δ-LiAlO2 by r²SCAN -> average volume per atom 7.8 Å3/atom; vs observed: LiAlO2 (P41212): volume 10.43 Å³/atom (345 K, diffraction)
Be1 Cs1 P1 Se4 (I-4, No. 82) by r²SCAN+rVV10 -> formation energy per atom -0.75 eV per atom
barium magnesium antimonide BaMg2Sb2 (Pnma, No. 62), H interstitial (H(i)) by the study of a defect (r²SCAN+rVV10, against HSE06's band edges) -> defect formation enthalpy at mid-gap E_F under the growth conditions most favourable to the defect 1.28 eV
scheelite-type SmVO4 by HSE06 -> B (HSE06) 149 GPa, modulus of rigidity from HSE06 62 GPa, Young's modulus E from the HSE06 hybrid functional 163 GPa; vs observed: bulk modulus 133 GPa (powder, high-pressure XRD in methanol-ethanol-water)